First-principles data

When F-43m CuBr(110) covered by I-42d ZnSnAs2(110) is calculated with r²SCAN+rVV10 with dielectric-dependent hybrid r²SCAN band edges (remark: not checked against measurements), the valence band offset Ev(ZnSnAs2) − Ev(CuBr) is 0.90 eV and the conduction band offset Ec(ZnSnAs2) − Ec(CuBr) is -1.15 eV.
We ran r²SCAN+rVV10 on Fm-3m CrN(100) with a P42/mnm ZnF2(101) overlayer and found that its ideal work of separation is 1.45 J m-2, its minimum atom–atom distance between film and substrate is 2.01 Å and its potential step due to the interface dipole is 0.63 eV.
When the Y0.7Ti0.3O1.65/4H-SiC interface is calculated with DFT (r2SCAN) (remark: a learned potential made the glass), the volumetric mass density of the gate dielectric is 4.665 g/cc and the gate dielectric optical permittivity ε_opt is 4.083.
When arsenic replacing silicon at the interface between MoSi2(110) and Si(001) (1.12×10¹⁴ per cm²) is calculated with DFT (r2SCAN) (remark: an idealized interface; this method failed its lab check), the energy on the substitutional site in the interior of Si relative to the main interface site is 0.92 eV, the substitutional impurity energy in the seventh atomic plane of silicon, referenced to the principal interface site is 0.76 eV, the energy at the substitutional site in the third Si atomic layer relative to the main interface site is 0.00 eV, the E(Si site, 2nd atomic layer of Si) − E(main interface site) is 0.19 eV, the ΔE vs. main interface site (Si site, atomic layer 1 of Si) is 0.20 eV and the relative energy E_rel at the silicon site in the 1st atomic plane of MoSi2 (main interface site taken as zero) is 0.21 eV.
We ran r²SCAN+rVV10 with HSE06 band edges on the P-6m2 ZrTe(10-10)/Pbam PbZrO3(001) interface (remark: this method failed a lab check: a barrier's change between two metals on one substrate) and found that its Ec − EF at the interface is 2.30 eV and its EF − Ev at the interface is 1.24 eV.
When Ti3Pt on a Si(110) substrate is calculated with DFT (r2SCAN), the interfacial energy σ is -0.05 J m-2.
When the HfO2/Cu3Hf interface is calculated with DFT (r2SCAN) (remark: a learned potential made the glass; this method failed a lab check: effective work function on HfO₂), the metal gate effective work function is 3.750 eV.
When the ZrO2/crystalline Hf3Nb interface, with 7 interfacial O atoms per nm² is calculated with DFT (r2SCAN) (remark: a learned potential made the glass; this method failed its lab check), the metal gate effective work function is 3.501 eV.
When Im-3m Ta(110) with a Fd-3m MgAl2O4(110) overlayer is calculated with r²SCAN+rVV10 (remark: an idealized interface; this method failed its lab check), the inverse interface capacitance 1/Ci (ions relaxed) is -4.3 m²/F and the extra SiO₂-equivalent thickness with electronic and lattice screening is -1.5 Å.
We ran r²SCAN+rVV10 with HSE06 band edges on Ag(111) on ZnF2(110) (rutile structure) and found that its Ec − EF at the interface is 1.17 eV.
When F-43m ZnS(110) covered by I-42d CuGaS2(110) is calculated with r²SCAN+rVV10 with dielectric-dependent hybrid r²SCAN band edges, the valence band offset Ev(CuGaS2) − Ev(ZnS) is 1.25 eV.
We ran r²SCAN with HSE06 band edges on HfN on AlN(0001) (remark: this method failed its lab check) and found that its Ec − EF at the interface is 3.06 eV and its EF − Ev at the interface is 2.54 eV.
When Im-3m Ta(110) on C2/m NbAs2(20-1) is calculated with r²SCAN+rVV10, the ideal work of separation is 4.67 J m-2, the minimum atom–atom distance between film and substrate is 2.61 Å and the CPD is -0.11 eV.
We ran r²SCAN+rVV10 on Ti(0001) in contact with LaOBr(001) (matlockite type) and found that its metal–substrate distance is 2.19 Å.
When F-43m ZnTe(111)B covered by R3m MoS2(0001) is calculated with r²SCAN+rVV10 with HSE06 band edges, the valence band offset Ev(MoS2) − Ev(ZnTe) is -0.93 eV and the conduction band offset Ec(MoS2) − Ec(ZnTe) is -1.55 eV.
We ran r²SCAN+rVV10 on Pm-3m SrTl(100) on Pm-3n Cr3Si(100) and found that its ideal work of separation is 2.26 J m-2, its minimum atom–atom distance between film and substrate is 2.64 Å and its CPD is -0.10 eV.
When Pm-3m CoAl(110) on Fm-3m Ac(110) is calculated with r²SCAN+rVV10, the ideal work of separation is 2.27 J m-2, the minimum atom–atom distance between film and substrate is 2.54 Å and the CPD is 2.19 eV.
When Nb on a GaSb(001) substrate is calculated with r²SCAN with HSE06 band edges (remark: this method failed a lab check: a barrier's change between two contacts on one III–V crystal; this method failed a lab check: a barrier's change between two nitrides or other such compounds on Si or Ge), the Ec − EF at the interface is 0.43 eV and the EF − Ev at the interface is 0.10 eV.
When P6/mmm LaGa2(10-11) on I41/amd ScPO4(100) is calculated with r²SCAN+rVV10, the minimum atom–atom distance between film and substrate is 2.39 Å and the potential step due to the interface dipole is -0.63 eV.
When CuAu(101) in contact with N-terminated Ta2N(11−21) (ε-Fe2N type) is calculated with r²SCAN+rVV10, the ideal work of separation is 2.03 J m-2, the Wad (capped at 2γ_metal) is 2.03 J m-2, the equilibrium wetting angle θeq is 64 degrees and the metal–substrate distance is 1.65 Å.
When C2/m TaSb2(10-1) on Pnma SrIn2O4(100) is calculated with r²SCAN+rVV10 (remark: this method failed a lab check: work of separation), the ideal work of separation is 1.16 J m-2.
We ran r²SCAN+rVV10 with HSE06 band edges on I-43d Th3Sb4(110) covered by F-43m AlP(110) and found that its valence band offset Ev(AlP) − Ev(Th3Sb4) is -1.31 eV and its conduction band offset Ec(AlP) − Ec(Th3Sb4) is 0.82 eV.
We ran r²SCAN+rVV10 on R3m InSe(0001) with a Pnnm RuAs2(010) overlayer and found that its ideal work of separation is 0.26 J m-2, its minimum atom–atom distance between film and substrate is 3.25 Å and its potential step due to the interface dipole is 0.06 eV.
When P4/nmm ZrSiS(001) with a Fd-3m MgCu2(100) overlayer is calculated with r²SCAN+rVV10, the ideal work of separation is 1.46 J m-2, the minimum atom–atom distance between film and substrate is 2.38 Å and the CPD is -0.55 eV.
We ran hybrid DFT (HSE06) on KCl (space group Fm-3m, #225) and found that its theoretical band-gap energy is 6.59 eV. As measured, KCl (Fm-3m) has a band gap of 8.5 eV.
We ran DFT (r2SCAN) on the P0.7Y0.3O1.6N0.4/GaN interface (remark: a learned potential made the glass) and found that its volumetric mass density of the gate dielectric is 2.954 g/cc and its gate dielectric optical permittivity ε_opt is 2.675.
When I-42d CaGeN2(100) covered by P42/n Ag4SiO4(111) is calculated with r²SCAN+rVV10 with HSE06 band edges, the valence band offset Ev(Ag4SiO4) − Ev(CaGeN2) is -0.86 eV and the conduction band offset Ec(Ag4SiO4) − Ec(CaGeN2) is -3.08 eV.
When Ni(001) in contact with TiO2-terminated SrTiO3(001) (cubic perovskite type) is calculated with r²SCAN+rVV10 (remark: this method failed a lab check: a work of adhesion's change between two substrates), the ideal work of separation is 1.89 J m-2, the Wad (capped at 2γ_metal) is 1.89 J m-2 and the equilibrium wetting angle θeq is 111 degrees.
When Pb in place of Ge or Si at the interface of Si0.5Ge0.5 on Si(001) (1.69×10¹⁴ per cm²) is calculated with hybrid DFT (HSE06) (remark: the alloy is an ordered stand-in), the E_seg (from bulk Si) is -0.05 eV, the energy of segregation to the interface from within Si0.5Ge0.5 is -0.01 eV, the partitioning energy (bulk Si0.5Ge0.5 minus bulk Si) is -0.04 eV and the change in ΔEv and ΔEc (Si0.5Ge0.5 − Si) is -0.01 eV.
We ran r²SCAN with HSE06 band edges on the ZrO2/crystalline Hf3ZrC4 interface (remark: a learned potential made the glass; doubtful) and found that its EF − Ev at the interface is 3.422 eV.
We ran r²SCAN with HSE06 band edges on PtSi on a Si(001) substrate, with F segregation (remark: this method failed its lab check) and found that its Ec − EF at the interface is 0.72 eV and its EF − Ev at the interface is 0.40 eV.
When R-3c Al2O3(0001) with a P6/mmm LaCu2(0001) overlayer is calculated with r²SCAN+rVV10, the minimum atom–atom distance between film and substrate is 2.76 Å and the potential step due to the interface dipole is 1.01 eV.